First-principles data

Within vdW-DF, hexagonal ScNbSe4 (space group P-6m2, No. 187) (remark: without LO-TO splitting) is found to have a highest zone-center phonon of 249 cm⁻¹.
As measured, GaAs (F-43m) has a highest zone-centre phonon of 269.1 cm⁻¹ (polycrystal, 295 K, micro-Raman). zinc-blende GaAs (space group F-43m) was studied in DFT-PBEsol (remark: without LO-TO splitting), where its highest zone-center phonon equals 263 cm⁻¹.
Within PET-OMat-S (machine-learned potential), a nanosheet of tantalum disulfide (TaS2) (biaxial strain ε_∥ = +4%) (remark: without LO-TO splitting) is found to have a highest zone-center phonon of 377 cm⁻¹.
Within DFT-PBEsol, rhombohedral MgZnO2 (space group R3m, No. 160) (remark: without LO-TO splitting) is found to have a highest zone-center phonon of 612 cm⁻¹.
trigonal CdHgSSe (space group P3m1, No. 156) was studied in DFT-PBEsol (remark: without LO-TO splitting), where its highest zone-center phonon equals 256 cm⁻¹.
orthorhombic SnSi2Ge3 (space group Imm2, No. 44) was studied in MACE-MPA-0 (machine-learned potential) (remark: without LO-TO splitting), where its highest zone-center phonon equals 297 cm⁻¹.
A sheet of ZrNBr (+2% biaxial strain in its plane) was studied in DFT (LDA) (remark: without LO-TO splitting), where its highest zone-center phonon equals 616 cm⁻¹.
Within PET-OMat-S (machine-learned potential), tetragonal RuNi (space group P4/mmm, No. 123) (ε = +3% along [100], all other strain components zero) (remark: without LO-TO splitting) is found to have a highest zone-center phonon of 212 cm⁻¹.
Within PET-MAD-S 1.6 (machine-learned potential), cubic cesium hexachlorogermanate (Cs2GeCl6) (space group Fm-3m, No. 225) (remark: without LO-TO splitting) is found to have a highest zone-center phonon of 296 cm⁻¹.
When unstrained ZrS2 (P-3m1) is measured, the highest zone-centre phonon is 335 cm⁻¹ (Raman at room temperature). 1T-zirconium disulfide (space group P-3m1, No. 164) (using the ZrSe2 cell parameters) was studied in PBE+D3(BJ) (remark: without LO-TO splitting), where its highest zone-center phonon equals 303 cm⁻¹.
In the lab, ZnSe (F-43m) shows a highest zone-centre phonon of 207 cm⁻¹ (zincblende, Raman scattering). zinc-blende ZnSe was studied in DFT-PBEsol (remark: without LO-TO splitting), where its highest zone-center phonon equals 209 cm⁻¹.
Within PET-OMAD-S (machine-learned potential), Zr4AlInN2 (space group P-6m2) (remark: without LO-TO splitting) is found to have a highest zone-center phonon of 531 cm⁻¹.
A sheet of Bi2Te2Se was studied in PET-OMat-S+D3(BJ) (machine-learned potential) (remark: without LO-TO splitting), where its highest zone-center phonon equals 166 cm⁻¹.
Within DFT-PBE, orthorhombic BaPbAsI (space group Pmm2, No. 25) (remark: without LO-TO splitting) is found to have a highest zone-center phonon of 162 cm⁻¹.
orthorhombic WRuIrCo (space group Pmmm, No. 47) was studied in MACE-MPA-0 (machine-learned potential) (remark: without LO-TO splitting), where its highest zone-center phonon equals 203 cm⁻¹.
rhombohedral Zn2TiGeO6 (space group R3, No. 146) was studied in MACE-MPA-0 (machine-learned potential) (remark: without LO-TO splitting), where its highest zone-center phonon equals 662 cm⁻¹.